WC-type ZrTe | DFT-r2SCAN | cell volume per atom 24.3 Å^3/atom; vs experimental value: volume = 23.63 Å³/atom (diffraction)
rhombohedral BaSnF6 in R-3, #148, Ni dopant on a Sn site | r²SCAN with HSE06 band edges | luminescence band width at room temperature for capture of a hole by the defect with charge -1 0.77 eV
Bi2Ga2Al2O9 in Pbam, (100) surface, ending in Bi over Ga, from the bulk band edges | DFT-r2SCAN | electron affinity (EA) 1.79 eV
(001) monoclinic TiNbO4 surface in Cm, #8, top layer a half layer of Nb, then TiO and, on the other side, top layer a half layer of Nb, then O | DFT-r2SCAN | mean surface energy γ 1.35 J m⁻² | mean tensile surface stress averaged over in-plane directions 0.5 N/m
α-P3N5 in C2/c, #15, N-site vacancy, Wyckoff site 8f, x = 0.13, y = 0.36, z = 0.19 | DD-RSH-CAM (remark: further charges may be stable) | triple acceptor level (3−/2−) above Ev 6.25 eV | triple acceptor level (3−/2−) below Ec 0.17 eV
rhombohedral Ba3Lu4O9 in R3, #146, O-site vacancy, site 9b, x/a = 0.0, y/b = 0.54, z/c = 0.58 | r²SCAN with HSE06 band edges (remark: further charges may be stable) | luminescence band width at room temperature for capture of a hole by the defect with charge +1 0.58 eV
(130) tetragonal Ba4LaO5 surface in I4, #79, top layer O, then Ba4LaO3 | DFT-r2SCAN | mean of the two principal surface stresses (tension positive) 1.8 N/m
WS2, migration of the F interstitial, bulk 2H, 1- charge state | DFT-r2SCAN (remark: r2SCAN's barrier changed by -0.12 eV from the smaller supercell to the larger, so it may not be converged in the cell's size; this method missed its lab check) | ΔEm for migration in the (0 0 1) plane 1.29 eV
tetragonal CaWO4 in I41/a, #88, interstitial H | r²SCAN with HSE06 band edges (remark: further charges may be stable) | transition level (1−/1+) above Ev 4.18 eV | transition level (1−/1+) below Ec 1.50 eV
monoclinic Rb3BAs2 in C2/c, #15, neutral As-site vacancy, As-rich conditions | r²SCAN+rVV10 | ΔEf without atomic relaxation 3.95 eV | ΔM_tot 1 μB
(100) tetragonal Ba4Ga4SnSe12 surface in P-421c, #114, top layer Se, then Ga and BaSe | r²SCAN+rVV10 | outward relaxation of surface Se atoms relative to the slab center 0.00 Å
Mo0.5Ta0.5B in Cmcm, #63, randomly mixed alloy | DFT-r2SCAN | cell volume per atom 10.8 Å^3/atom
(001) tetragonal TiRh surface in P4/mmm, #123, top layer a half layer of Ti, then Rh | DFT-r2SCAN | WF 2.72 eV
monoclinic C20H4F10O6 in P21/c, #14, C-site vacancy, at (0.33, 0.7, 0.42) on a 4e lattice site | r²SCAN+rVV10 with HSE06 band edges | acceptor level (1−/0) above Ev 3.50 eV | acceptor level (1−/0) below Ec 1.16 eV
trigonal GeSb4Te7, neutral Te-site vacancy, 2c position, (x, y, z) = (0, 0, 0.22), tellurium-rich environment | r²SCAN+rVV10 | energy of formation 1.51 eV
β-Si3N4, Si-vacancy pair (Si_N–V_N) | DFT-HSE06 (remark: Si_N–v_N(-4) may not be converged; at or just beyond a band edge in HSE06) | transition level (4−/3−) above Ev 5.84 eV | transition level (4−/3−) below Ec -0.06 eV
AgHg2AlTe4 in I-42m, (110) surface, ending in half a plane of Hg over Te | r²SCAN+rVV10 | surface energy σ 0.41 J m⁻²
orthorhombic CaLu2O4 in Pnma, #62, Cl dopant on an O site, Wyckoff site 4c, atomic coordinates 0.08, 0.25, 0.58 | r²SCAN with HSE06 band edges (remark: further charges may be stable) | no. of unpaired electrons for defect charge +1 0.00 | no. of unpaired electrons for defect charge 0 1
tetragonal CaCu2O4 in I41/a, #88, neutral Ca-site vacancy, Ca-rich conditions | DFT-r2SCAN | ΔEf without atomic relaxation 11.15 eV | ΔM_tot 2 μB
η-AuSn4 in Ccce, dilute Ni solute | DFT-r2SCAN (remark: it replaces Au) | enthalpy of dissolution per solute atom at saturation 0.08 eV | volume difference relative to the pure host -12.1 Å³ per solute atom
monoclinic InIBr4 in C2/c, #15 | r²SCAN+rVV10 | In–Br nearest-neighbor distance 2.68 Å | I–Br nearest-neighbor distance 2.71 Å
Rb2Ag(SCN)3 in P21/c, (110) surface, ending in half a plane of Ag over Ag, from the bulk band edges | DFT-HSE06 | electron affinity (EA) 1.74 eV
(10-11) rhombohedral Ni3Cu surface in R-3m, #166, top layer a half layer of Cu, then Ni | DFT-r2SCAN | WF 4.66 eV
monoclinic LaBi3Se6 in P21/m, #11, Pr dopant on a La site, in the growth environment that most promotes this defect | r²SCAN+rVV10 with HSE06 band edges | E_f(q = +2, EF = E_VBM) 0.17 eV | E_f(q = 0, EF = E_VBM) 0.03 eV
(001) tetragonal Sc4Mg3Hf surface in P4/mmm, #123, top layer Sc, then Hf and, on the other side, top layer Mg, then Sc, Mg and Sc | DFT-r2SCAN | mean surface energy γ 0.99 J m⁻² | mean tensile surface stress averaged over in-plane directions 0.5 N/m
(0001) hexagonal LaRh3B2 surface in P6/mmm, #191, top layer a half layer of Rh, then LaB2 | DFT-r2SCAN | mean of the two principal surface stresses (tension positive) -0.8 N/m
orthorhombic Li3P7 in P212121, #19, S dopant on a P site, site at 0.03 0.93 0.23, multiplicity 4, Wyckoff letter a | r²SCAN with HSE06 band edges (remark: further charges may be stable) | luminescence band width at room temperature for capture of a hole by the defect with charge -1 0.50 eV
Ca(OH)Cl in P63mc, O vacancy | r²SCAN with HSE06 band edges (remark: further charges may be stable) | transition level (0/2+) above Ev 2.46 eV | transition level (0/2+) below Ec 4.43 eV
orthorhombic Cs4Mg3H10 in Cmce, #64, Fe dopant on a Mg site, site at 0 0 0, multiplicity 4, Wyckoff letter a | r²SCAN with HSE06 band edges (remark: further charges may be stable) | zero-phonon energy for hole capture at a centre of charge 0 2.24 eV | relaxation energy for hole capture in charge state 0 0.68 eV | mean phonon energy of the q → q + 1 hole-capture transition with q = 0 97 meV | classical nonradiative hole-trapping barrier (defect charge 0 before capture) 0.89 eV | photoluminescence peak energy for radiative recombination of a valence-band hole with the defect in charge state 0 1.56 eV | luminescence band width at room temperature for capture of a hole by the defect with charge 0 0.62 eV
(102) orthorhombic BiMoO4 surface in Cmcm, #63, top layer O (out of BiMoO4), then BiMoO3 (out of BiMoO4) and BiMoO4 | DFT-r2SCAN | mean of the two principal surface stresses (tension positive) -1.1 N/m
β-GaS, P dopant on a S site, in the growth environment that most promotes this defect | r²SCAN+rVV10 with HSE06 band edges | defect formation energy with EF halfway between the VBM and CBM 0.83 eV
TaO2 in P21/c, (11-1) surface, ending in O over O and Ta, from the bulk band edges | DFT-r2SCAN | electron affinity (EA) 3.58 eV